Simulation summary

| Formula | Symmetry | Case | Functional | Remark | Result | experimental value |
|---|---|---|---|---|---|---|
| In2GaAlN4 | Cm | +1.5% uniaxial strain along [100] | AM05 | - | V/N 13.2 Å3/atom | - |
| SrPbSn2O6 | P4/mmm | - | PBEsol | doubtful: it includes the strain energy of another functional's geometry | ΔH_f -1.85 eV per atom | - |
| In2AlPAs2 | Imm2 | - | r2SCAN | - | V/N 25.5 Å3/atom | - |
| In2WO6 | P4_2/mnm | - | PET-MAD-S 1.6 (machine-learned potential) | without LO-TO splitting | highest phonon wavenumber at q = 0 (without LO–TO splitting) 849 cm^-1 | - |
| corundum-type In2O3 | R-3c | - | PBE | - | calculated E_gap 0.94 eV | band gap 3.0 eV (corundum type, approximate) |
| AlB4N5 | Fmm2 | - | LDA | doubtful: it includes the strain energy of another functional's geometry | ΔH_f -1.14 eV per atom | - |
| IrCoNi2Si8 | Cm | - | PBE | - | ΔH_f -0.44 eV per atom | - |
| As2Te3 (arsenic tritelluride) | - | 2D slab | HSE06@PBE | - | calculated E_gap 1.02 eV | - |
| TiWS2Se2 | - | 2D slab | r2SCAN | doubtful | DOS at E_F 0.418 states/eV per atom | - |
| Sc2O2Se | I4/mmm | - | mBJ | - | m_h* (harmonic average over directions) 0.555 m_0 | - |
| La3ScO4Cl4 | I4mm | - | MACE-MPA-0 (machine-learned potential) | - | lowest Γ-point phonon frequency excluding acoustic modes (imaginary reported as negative) -33.09 cm^-1 | - |
| hafnium indium carbide MAX phase | - | - | PBE | - | length of lattice vector a 3.327 Å; c lattice constant 14.89 Å; volumetric mass density 11.26 g/cc; average nearest-neighbor distance ⟨d_NN⟩ 2.495 Å; minimum first-shell distance around Hf 2.275 Å; longest Hf–X distance (X = first-shell neighbor) 2.275 Å | a = 3.31 Å (powder, X-ray diffraction), density 11.57 g/cm³ (theoretical density from lattice parameters) |
| matlockite-type SrFCl | P4/nmm | - | AM05 | - | calculated lowest direct bandgap 5.855 eV | - |
| Sc2Ge2Se2S3 | P3m1 | +1% biaxial strain in the (0001) plane | rVV10 | - | strain energy E_s 1.556 meV/atom; average of the two in-plane principal stresses (tension taken as positive) 1.148 GPa | - |
| smithsonite (zinc carbonate) | R-3c | - | PBE | - | length of lattice vector a 4.720 Å; c lattice constant 15.26 Å; volumetric mass density 4.244 g/cc; average nearest-neighbor distance ⟨d_NN⟩ 1.468 Å | a = 4.66, c = 15.02 Å (smithsonite), density 4.4 g/cm³ (hexagonal, 293 K) |
| TaSnPt2Te8 | P2/m | - | r²SCAN+D3(BJ) | - | minimum first-shell distance around Sn 2.932 Å; longest Sn–X distance (X = first-shell neighbor) 2.961 Å | - |